Simulation summary

TPSS gives rhombohedral LiSr<sub>3</sub>IrO<sub>6</sub> (R-3c, rhombohedral) (ε<sub>biax</sub> = +1% in the (0001) plane) a net magnetic moment of 0.18 μB/atom.
r2SCAN gives orthorhombic LiPdVO<sub>4</sub> (Imma, orthorhombic) a net magnetic moment of 0.00 μB/atom.
PBEsol predicts that orthorhombic RuAg (Cmmm, orthorhombic) (remark: doubtful) has a net magnetic moment of 0.26 μB/atom.
PBE gives α-iron a net magnetic moment of 2.31 μB/atom. As measured, Fe (Im-3m) has a saturation moment per atom of 2.22 μB (magnetization).
PBEsol predicts that tetragonal FePt<sub>2</sub>Pd (P4/mmm, tetragonal) (same cell size and shape as FePt<sub>2</sub>Co) has a net magnetic moment of 1.03 μB/atom.
WC gives tetragonal Sr<sub>2</sub>MnS<sub>4</sub> (I4/mmm, tetragonal) (ε<sub>biax</sub> = +1.2% in the (001) plane) a net magnetic moment of 0.46 μB/atom.
PBE+U predicts that Eu3Fe2Sn3 (Cmcm) has a net magnetic moment of 1.98 μB/atom.
PBEsol predicts that tetragonal Fe<sub>4</sub>Co<sub>5</sub>Ni (P4/mmm, tetragonal) (-3% uniaxial deformation along [100]) has a net magnetic moment of 1.97 μB/atom.
optB88-vdW gives orthorhombic barium manganese fluoride (Cmc2<sub>1</sub>, orthorhombic) a net magnetic moment of 0.83 μB/atom.
PBE gives rhombohedral CrMn<sub>3</sub>Ge<sub>4</sub> (R3, rhombohedral) a net magnetic moment of 0.88 μB/atom.
r2SCAN predicts that YCo2F8 (I-42m) has a net magnetic moment of 0.00 μB/atom.
PBE+U gives orthorhombic LiAg<sub>2</sub>VO<sub>4</sub> (Pmn2<sub>1</sub>, orthorhombic) a net magnetic moment of 0.00 μB/atom.